C2Cl4N3P (Cmcm, no. 63), at p = 4 GPa / r2SCAN+D3(BJ) (remark: without LO-TO splitting) / highest optical phonon frequency at Γ 1566 1/cm
Hg2ZnSeTe2 (P3m1, no. 156) / vdW-DF (remark: without LO-TO splitting) / highest optical phonon frequency at Γ 168 1/cm
Ni2AgS4 (P2/m, no. 10) / DFT (r2SCAN) / distance from silver to the closest atom in its first coordination shell 2.469 Å / maximum first-shell bond length around silver 2.556 Å
TaVAu4Ni2 (C222, no. 21), fixed TaVPt4Ni2 cell / DFT (r2SCAN) / mean nearest-neighbor separation 2.677 Å / mean bond length between the Au site and its 12 nearest neighbours 2.711 Å
CaPbTe2 (P4/mmm, no. 123) / SG4 / compression modulus 44 GPa
Pb5Sn2Te7 (Immm, no. 71), Immm-ordered, unlike-pair fraction 48% / DFT (PBEsol) / calculated E_gap 0.32 eV
CaInSn4 (Immm), on the lattice of SrInSn4 / r2SCAN+SOC / calculated E_gap 0.00 eV
Cs2Sr2PAs (P4mm), -1.5% biaxial strain in the (001) plane / rMS-RPBEl / atomic volume 41.9 Å3/atom
Pt3SSe2Te3 (P3m1) / rev-vdW-DF2 / atomic volume 22.3 Å3/atom
MgZnSiAl2 (I4mm, no. 107) / HSEsol / calculated E_gap 0.00 eV
Sn3HfSSe7 (Cm), +0.5% uniaxial strain along [010] / HISS / calculated E_gap 0.79 eV
Al4BSb5 (I-4m2, no. 119) / mTASK / directionally averaged hole effective mass (harmonic mean) 0.211 m₀
Ge5Si3C6 (Cm, no. 8), +1% isotropic strain within the (001) plane / DFT (r2SCAN) / a 23.97 Å / b lattice parameter 3.280 Å / unit-cell parameter c 4.713 Å / density 4.747 g/cm³ / mean nearest-neighbor separation 1.841 Å / distance from germanium to the closest atom in its first coordination shell 1.979 Å
LaPdGaSi (Cmcm) / MACE-MPA-0 (machine-learned potential) / formation energy per atom -0.82 eV per atom
MoPt5Cu4 (P4/mmm), +2% biaxial strain in the (001) plane / DFT (r2SCAN) / strain along the (001) plane normal -3.177 %
KNp2Te6 (Immm), +2% biaxial strain in the (001) plane / DFT (PBEsol) / maximum first-shell bond length around neptunium 3.195 Å / strain along the (001) plane normal -2.113 %
CSi5 (R32, no. 155), -0.5% isotropic strain within the (0001) plane / DFT (PBEsol) / atomic volume 15.9 Å3/atom
Ga4Al4P5As3 (P3m1, no. 156) / DFT (PBEsol) / calculated E_gap 0.94 eV
Lu2OS2 (P21/c), at 7.5 GPa / DFT (r2SCAN) (remark: doubtful) / conduction-band effective mass 1.55 m₀
Ta4Pt5 (I4/mmm, no. 139) / optB86b-vdW (remark: doubtful: it includes the strain energy of another functional's geometry) / formation energy per atom -0.52 eV per atom
InGaN2 (P3m1) / DFT (PBEsol) / second-order elastic constant C33 308.4 GPa / second-order elastic constant C44 57.74 GPa / Poisson's ratio (Voigt–Reuss–Hill average) 0.302 / theoretical Vickers hardness (H_v, empirical model) 10.61 GPa / speed of sound (longitudinal, polycrystalline) 6.136 km/s / transverse sound velocity v_t of the polycrystalline aggregate 3.267 km/s
CsHg2InTe4 (I222, no. 23) / DFT (r2SCAN) / compression modulus 12 GPa
BaAg2SnSe4 (I-42m) / r2SCAN+rVV10 (remark: doubtful: the gap is so narrow that the bands may be crossed or inverted) / calculated E_gap 0.14 eV; vs measured: BaAg2SnSe4 (I222): band gap 1.42 eV (298 K, diffuse reflectance)
Ba4SnGeBi4 (Cm), +2.4% biaxial strain in the (010) plane / optPBE-vdW / atomic volume 40.3 Å3/atom
Ca2CdPt4Ge3 (P-4m2) / DFT (PBEsol) / minimum optical phonon frequency ω_min at the Γ point (imaginary modes negative) 38.28 1/cm
boron phosphide (P4_2/mnm, no. 136) / GFN1-xTB (tight binding) / atomic volume 12.7 Å3/atom; vs measured: BP (F-43m): volume 11.77 Å³/atom (diffraction)
La2FeAlO6 (Fm-3m, no. 225) / r2SCAN+rVV10 (remark: doubtful: the run may have ended in a false, metastable or unconverged electronic or spin state) / density of states within about 0.2 eV of the Fermi energy 0.703 states/eV per atom / degree of spin polarisation around E_F -52.26 % / maximum site-projected spin moment 2.157 Bohr magnetons
SnIBr2 (C2/m) / rev-vdW-DF2 / directionally averaged hole effective mass (harmonic mean) 2.442 m₀
Ta2Re4Mo (C2/m, no. 12) / r2SCAN+SOC / atomic volume 15.7 Å3/atom
Ca3HfSnO7 (I4mm, no. 107) / DFT (r2SCAN) / density 5.376 g/cm³ / mean nearest-neighbor separation 2.115 Å / a 4.047 Å / unit-cell parameter c 19.97 Å / mean bond length between the Sn site and its 6 nearest neighbours 2.023 Å
rhombohedral indium(III) oxide, +0.75% shear deformation between [0001] and [1-100] / DFT (r2SCAN) (remark: doubtful) / directionally averaged hole effective mass (harmonic mean) 1.636 m₀
La2OsIrSi4 (Amm2, no. 38) / AM05 / density of states within about 0.2 eV of the Fermi energy 0.447 states/eV per atom